DFT results

orthorhombic Ni$_3$Zn$_3$Ge$_2$ (No. 25) / r2SCAN meta-GGA / atomic volume 12.7 Å³/atom
cubic Sr$_2$CrReO$_6$ (strontium chromium rhenium oxide) (No. 225), -3.6% (111) biaxial strain / SevenNet-0 (machine-learned potential) / total energy per atom referenced to zero strain 23.95 meV/atom / average in-plane stress (tensile positive) -9.043 GPa
cadmium dolomite (MgCdC$_2$O$_6$), -1% (0001) biaxial strain / DFT (PBE) / total energy per atom referenced to zero strain 1.614 meV/atom / average in-plane stress (tensile positive) -2.197 GPa
orthorhombic Si$_2$C$_3$ (No. 74) / DFT (PBEsol) / atomic volume 9.3 Å³/atom
monoclinic MgZn$_2$O$_3$ (No. 8), -1% (001) biaxial strain / DFT (PBE) / atomic volume 12.2 Å³/atom
tetragonal TlInSe$_2$ (thallium indium diselenide) (No. 140) / PET-OMat-S (machine-learned potential) / modulus of rigidity (Hill average) 8.99 GPa / VRH Young's modulus 23.72 GPa / elastic constant C$_{11}$ 32.20 GPa / elastic constant C$_{12}$ 13.88 GPa / elastic constant C$_{13}$ 11.50 GPa / elastic constant C$_{33}$ 67.15 GPa [measured: C11 42.11 GPa (single crystal, ultrasonic pulse-echo overlap), C12 12.59 GPa (single crystal, ultrasonic pulse-echo overlap), C13 8.93 GPa (single crystal, ultrasonic pulse-echo overlap), C33 83.54 GPa (single crystal, ultrasonic pulse-echo overlap)]
WSSe, 2D sheet, ε$_{xx}$ = +1.5%, other strain components zero, x ∥ shortest lattice vector / WC (remark: doubtful) / CBM depth below vacuum 3.30 eV
Sc2InAl2N5 (I4/mmm) / DFT (PBEsol) / atomic volume 10.5 Å³/atom
orthorhombic RuSbAs (No. 31), -1% (010) biaxial strain / DFT (PBE) / atomic volume 19.2 Å³/atom
orthorhombic FeCo$_2$Ni$_4$Zn (No. 25) / MACE-MPA-0 (machine-learned potential) / ΔE$_f$ -0.05 eV atom⁻¹
orthorhombic Sr$_2$Cu$_3$InO$_7$ (No. 47), at 4 GPa / DFT (PBE) / unit-cell parameter a 3.632 Å / cell length b 3.862 Å / unit-cell parameter c 11.37 Å / density 6.169 g/cm3 / ⟨d$_{NN}$⟩ 2.037 Å / shortest In–neighbor distance in the first coordination shell 2.311 Å
rhombohedral AuMnS$_2$ (No. 166) / DFT-LDA / mean density of states in a window of roughly ±0.4 eV centred on E$_F$ 0.386 states/eV per atom / maximum spin magnetic moment on a single atom 1.900 Bohr magnetons
monoclinic Ta$_2$Nb$_2$AsP$_3$ (No. 5), under uniaxial strain of -3% in the [010] direction / DFT (PBEsol) / total energy per atom referenced to zero strain 10.48 meV/atom / uniaxial stress σ (positive in tension) -6.862 GPa
rhombohedral HfTiGe$_2$ (No. 166) / PET-OMAD-S (machine-learned potential) (remark: without LO-TO splitting) / highest-frequency Γ mode without LO–TO splitting 285 cm^-1
inverse perovskite Ba$_3$PbO / DFT (PBEsol) / modulus of rigidity (Hill average) 27.02 GPa / VRH Young's modulus 66.13 GPa / elastic constant C$_{11}$ 74.31 GPa / elastic constant C$_{12}$ 22.68 GPa / elastic constant C$_{44}$ 27.85 GPa / VRH Poisson's ratio 0.224
Hg2Zn5S6Se (R3m), -0.75% biaxial strain in the (0001) plane / WC / total energy per atom referenced to zero strain 0.867 meV/atom / average in-plane stress (tensile positive) -0.884 GPa